Ta₄NiAl (I422, No. 97) was studied in EAM (force field), where its mean atomic volume equals 17 Å³/atom.
As measured, unstrained Ti2Pd (I4/mmm) has a volume of 16.00 Å³/atom (diffraction). C11b Ti₂Pd (-1.5% (100) biaxial strain) was studied in PET-OMat-S (machine-learned potential), where its mean atomic volume equals 16 Å³/atom.
K2Mg3PbP4 (C222) was studied in PET-OMat-S (machine-learned potential), where its mean atomic volume equals 27 Å³/atom.
Within PET-OMat-S (machine-learned potential), Mg₃Zn₃S₂Te₃Se (Cm, No. 8) (uniaxial [010] strain of -1%) is found to have a mean atomic volume of 27 Å³/atom.
AlB₃N₄ (P4̄m2, No. 115) (at a pressure of 3 GPa) was studied in GFN1-xTB (tight binding), where its mean atomic volume equals 7 Å³/atom.
SrCu (R-3m) (-2% uniaxial strain along [0001]) was studied in r2SCAN+SOC, where its mean atomic volume equals 31 Å³/atom.
When CuAl2 (I4/mcm) is measured, the volume is 14.96 Å³/atom (diffraction). copper dialuminide (Immm, No. 71) was studied in LDA, where its mean atomic volume equals 14 Å³/atom.
Within LAK, TiIrGe (F4̄3m, No. 216) is found to have a mean atomic volume of 18 Å³/atom.
ordered Cd₀.₃₇₅Zn₀.₆₂₅S (P3m1, No. 156) was studied in PET-OMat-S (machine-learned potential), where its mean atomic volume equals 22 Å³/atom.
Cd₂Zn₄S₃Se₃ (P3m1, No. 156) (+0.5% (101̄0) biaxial strain) was studied in PBEsol, where its mean atomic volume equals 23 Å³/atom.
La₂PbSnO₆ (R3̄, No. 148) was studied in PBEsol, where its mean atomic volume equals 16 Å³/atom.
ordered In₀.₂₅Al₀.₇₅As₀.₅P₀.₅ (P3m1, No. 156) was studied in LDA, where its mean atomic volume equals 22 Å³/atom.
In experiments on MoRh3 (P63/mmc), the volume is 14.02 Å³/atom (diffraction). Ni3Sn-type MoRh₃ was studied in LDA, where its mean atomic volume equals 14 Å³/atom.
Within r2SCAN+SOC, MoCu2 (P4/mmm) is found to have a mean atomic volume of 17 Å³/atom.
Ca₂InNi₂ (Immm, No. 71) was studied in PET-OMat-S (machine-learned potential), where its mean atomic volume equals 21 Å³/atom.
Within PBEsol, K2BaCd2O4 (C2/m) is found to have a mean atomic volume of 19 Å³/atom.
Within PBEsol+SOC, AcRhH6 (R-3m) (-1% biaxial strain in the (0001) plane) is found to have a mean atomic volume of 9 Å³/atom.
Within r2SCAN, W₃RuCN (C2, No. 5) is found to have a mean atomic volume of 12 Å³/atom.
When Mg2GeO4 (Fd-3m) is measured, the volume is 10.01 Å³/atom (diffraction). magnesium orthogermanate (I4̄2d, No. 122) was studied in rigid-ion Morse (force field), where its mean atomic volume equals 12 Å³/atom.
Within PET-MAD-S 1.6 (machine-learned potential), As3AlN3Sb (Cm) is found to have a mean atomic volume of 17 Å³/atom.
Within PBEsol, Ca2InGaN2 (P4mm) is found to have a mean atomic volume of 17 Å³/atom.
ordered In₀.₅Ga₀.₅P (Cm, No. 8) was studied in PET-OMat-S+D3(BJ) (machine-learned potential), where its mean atomic volume equals 23 Å³/atom.
Nb₂TaTiSi₂ (Immm, No. 71) was studied in PBEsol, where its mean atomic volume equals 16 Å³/atom.
stannite Cu₂CdGeTe₄ was studied in HSE06, where its mean atomic volume equals 29 Å³/atom.
Within r2SCAN, RbNaMgO2 (C2/c) (+1.5% biaxial strain in the (001) plane) is found to have a mean atomic volume of 16 Å³/atom.
Within HSE06, LaZnAl (Imm2) is found to have a mean atomic volume of 23 Å³/atom.
LuSH (P63/mmc) was studied in PET-OMat-S (machine-learned potential), where its mean atomic volume equals 14 Å³/atom.
WRu (Pmma, No. 51) was studied in r2SCAN, where its mean atomic volume equals 15 Å³/atom.
ordered Ta₀.₅Nb₀.₅Mo (P4/mmm, No. 123) was studied in LDA, where its mean atomic volume equals 16 Å³/atom.
Within PBEsol, ZnIr₂Se₄ (Fd3̄m, No. 227) is found to have a mean atomic volume of 20 Å³/atom.
Within r2SCAN, YTi₂N₃ (I4/mmm, No. 139) (at a pressure of 3 GPa) is found to have a mean atomic volume of 11 Å³/atom.
zinc-blende beryllium telluride (uniaxial [110] strain of -2.25%) was studied in CAM-B3LYP, where its mean atomic volume equals 22 Å³/atom.